At the GFN1-xTB (tight binding) level, Ge7SiSn4 (P3m1) shows a bulk modulus of 65 GPa.

According to PBEsol, ordered CdSe0.25S0.75 (P4/mmm) (remark: doubtful) has a D(E) averaged from about 0.2 eV below to about 0.2 eV above EF of 0.083 states/eV per atom.

At the PBEsol level, InS (Fm-3m) shows a formation enthalpy of -0.5 eV atom⁻¹. Experiment gives InS (Pnnm) a formation enthalpy of -138.1 kJ/mol (298.15 K).

According to PBE+D3(BJ), S6Sn2Zr (P-3m1) (lattice fixed to that of Sn2PtS6) (remark: without LO-TO splitting) has a highest-frequency Γ mode without LO–TO splitting of 363 cm⁻¹.

According to HSE06@PBE, ordered In0.75Ga0.25Se0.5S0.5 (P3m1) (biaxially strained by +1.5% in the (0001) plane) has a computed bandgap of 0.6 eV.

According to PET-MAD-S 1.6 (machine-learned potential), a sheet of YZrCl2 (+1.2% biaxial strain in its plane) has a lowest zone-centre optic mode frequency (negative when imaginary) of 70.12 cm⁻¹.

According to PBEsol, C2HfSi (Cm) has a formation enthalpy of -0.1 eV atom⁻¹.

At the r2SCAN level, AuI6InRb2 (P4/mmm) shows a D(E) averaged from about 0.2 eV below to about 0.2 eV above EF of 0.104 states/eV per atom.

According to GFN1-xTB (tight binding), 4H-Si has an average volume per atom of 22 Å3/atom. Experiment gives Si (Fd-3m) a volume of 20.02 Å³/atom (300 K, diffraction).

At the Stillinger-Weber (force field) level, a 2D form of S2W (uniaxial ε = +1.5% along the shortest lattice translation) shows a strain energy Es of 2.386 meV per atom and a uniaxial stress as force per unit width (positive for tension) of 1.788 N/m.

According to r2SCAN, C2N3Ti5 (C2/m) (biaxially strained by +0.5% in the (001) plane) has a D(E) averaged from about 0.2 eV below to about 0.2 eV above EF of 0.337 states/eV per atom, a strain energy Es of 0.886 meV per atom and a mean in-plane stress σ∥ (positive = tensile) of 3.147 GPa.

According to PBE0@PBE, K2Se5Sn2 (C2/c) ((010)-plane biaxial strain: +2%, cell clamped out of plane) has a computed min. direct gap of 2.425 eV.